First-principles data

1. SrZn2N2 (P-3m1): RPA@r²SCAN E_form -0.43 eV per atom
2. AuLa2Sr (#99): PET-OMat-S (machine-learned potential) polycrystalline shear modulus in the Voigt-Reuss-Hill approximation 15.42 GPa, isotropic Young's modulus in the Voigt–Reuss–Hill (VRH) scheme 38.31 GPa, single-crystal elastic constant C11 49.93 GPa, single-crystal elastic constant C12 12.37 GPa, single-crystal elastic constant C13 15.99 GPa, single-crystal elastic constant C33 36.03 GPa
3. Sn2Cd2MgSe5 (#160): DFT-r2SCAN E_form -0.70 eV per atom
4. 27R-carborundum (#160), (0001) biaxial strain, ε = -0.8%: DFT-HSE06 theoretical band gap 2.89 eV; vs experiment: unstrained SiC (4H, P63mc): band gap 3.26 eV (below 5 K)
5. NiPdP (#189): DFT-r2SCAN ρ 8.702 g cm⁻³, average nearest-neighbour interatomic distance 2.330 angstrom, a 5.980 angstrom, unit-cell edge length c 3.625 angstrom, mean distance d_avg of the 11 nearest atoms from the Pd site 2.664 angstrom
6. LiBC4As4 (#215): DFT-PBEsol (remark: without LO-TO splitting) highest-frequency Γ mode without LO–TO splitting 1334 cm^-1
7. Pd3NiNb4Ta4 (#107), P = 3 GPa: PET-OMAD-S (machine-learned potential) lowest optical-branch frequency at the BZ center (negative for an imaginary mode) 49.12 cm^-1
8. MnLi5 (Cmmm): r²SCAN+rVV10 (remark: not the ground state) DOS near EF (about ±0.2 eV) 0.481 states/eV per atom, electron spin polarization in an energy window around EF -17.93 %, highest spin moment of any atom 4.659 Bohr magnetons
9. half-Heusler PdZrGe (#216): PET-OMat-S (machine-learned potential) bulk modulus 125 GPa
10. Pt2SnS4Se2 (#156), +3% strain applied along the [1-100] axis: rVV10 (remark: without LO-TO splitting) highest-frequency Γ mode without LO–TO splitting 305 cm^-1
11. Rb2SBr6 (#225): PBEsol+D3 conduction-band effective mass 0.28 m0
12. β-MoB (Cmcm): r²SCAN-L average volume per atom 10.4 Å3/atom; vs experiment: MoB (I41/amd): volume 10.23 Å³/atom (diffraction)
13. AlPO4 (P21), -2.4% biaxial strain in the (001) plane: PET-OMat-S (machine-learned potential) lowest optical-branch frequency at the BZ center (negative for an imaginary mode) 55.82 cm^-1
14. AuLaMgGe2 (#119): DFT-r2SCAN (remark: doubtful) c-axis unscreened plasma energy 4.237 eV
15. HgLi2Br4 (#121), P = 0.5 GPa: DFT-PBEsol (remark: without LO-TO splitting) highest-frequency Γ mode without LO–TO splitting 332 cm^-1
16. Cs2HgTe2 (I4/mmm): DFT (LDA) optical absorption threshold at 10 per micron 2.772 eV, reflectance at 589 nm 18.08 %, real refractive index (589 nm) 2.477, extinction coefficient k at 589 nm 0.070, real refractive index (193 nm) 1.267, extinction coefficient k at 193 nm 1.298
17. NbV4C4 (#87): DFT (LDA) theoretical band gap 0.00 eV
18. Mg2Pb3S5 (R-3m), +2% uniaxial strain along [1-100], other dimensions held: DFT-r2SCAN (remark: without LO-TO splitting) highest-frequency Γ mode without LO–TO splitting 318 cm^-1
19. Hg7S2Se2Te3 (#160): PET-OMat-S (machine-learned potential) bulk modulus 38 GPa
20. CuPt5 (#38): AM05 DOS near EF (about ±0.4 eV) 1.382 states/eV per atom
21. Ti3C (#71): MACE-MPA-0 (machine-learned potential) average volume per atom 14.2 Å3/atom
22. Al6GaSb7 (#160): DFT-PBEsol bulk modulus 54 GPa
23. ScNaTe2 (#164): DFT (LDA) reciprocal of the direction-averaged inverse hole effective mass 0.238 m0, polycrystalline shear modulus in the Voigt-Reuss-Hill approximation 23.99 GPa, isotropic Young's modulus in the Voigt–Reuss–Hill (VRH) scheme 59.89 GPa, single-crystal elastic constant C11 76.81 GPa, single-crystal elastic constant C12 27.50 GPa
24. BiCaBaSbO6 (#146): DFT-r2SCAN ⟨ε∞⟩ 4.740, direction-averaged n(0) 2.177, ne − no -0.083
25. CaLiYIn (F-43m): MS2 (remark: doubtful: it includes the strain energy of another functional's geometry) E_form -0.32 eV per atom
26. InGa3Sb3As (Pmm2): DFT-r2SCAN ρ 5.527 g cm⁻³, average nearest-neighbour interatomic distance 2.600 angstrom, a 4.325 angstrom, b 8.686 angstrom, unit-cell edge length c 6.112 angstrom, average distance between As and its 4 nearest neighbours 2.525 angstrom
27. GaMnIr2 (#123), in the unit cell of Ir2ZnGa: DFT-PBEsol lowest optical-branch frequency at the BZ center (negative for an imaginary mode) 101.3 cm^-1
28. Lu6Pb3O2 (I4/mmm): DFT-HSE06 lowest optical-branch frequency at the BZ center (negative for an imaginary mode) 38.05 cm^-1
29. PbCd3Se4 (#160), in the unit cell of Cd3HgSe4: DD-r²SCANH theoretical band gap 1.90 eV
30. In2CdSiN4 (#121), P = 5 GPa: DFT-r2SCAN lowest optical-branch frequency at the BZ center (negative for an imaginary mode) 121.6 cm^-1
31. beta-zirconium monosilicide (#63), -1.2% strain applied along the [010] axis: DFT-r2SCAN longest Zr–neighbour distance in the first coordination sphere 2.891 angstrom, ⟨ε⊥⟩ 0.231 %
32. Sn4Al2O11 (#2): r²SCAN+D3(BJ) conduction-band effective mass 0.31 m0